Calculated properties

GAM run on Sc3HgGa2 in P4/mmm, No. 123 finished: mean atomic volume = 20.2 Å^3/atom
SG4 run on SnPb2SiO8 in Cmmm, No. 65 finished: mean atomic volume = 11.9 Å^3/atom
HISS run on B2 VRu, +4.5% uniaxial deformation along [111] finished: mean atomic volume = 13.2 Å^3/atom [measured: unstrained VRu (Pm-3m): volume = 13.37 Å³/atom (diffraction)]
MACE-MPA-0 (machine-learned potential) run on B19 VPt, +1.6% uniaxial deformation along [010] finished: mean atomic volume = 14.4 Å^3/atom [measured: unstrained VPt (P4/mmm): volume = 14.08 Å³/atom (diffraction)]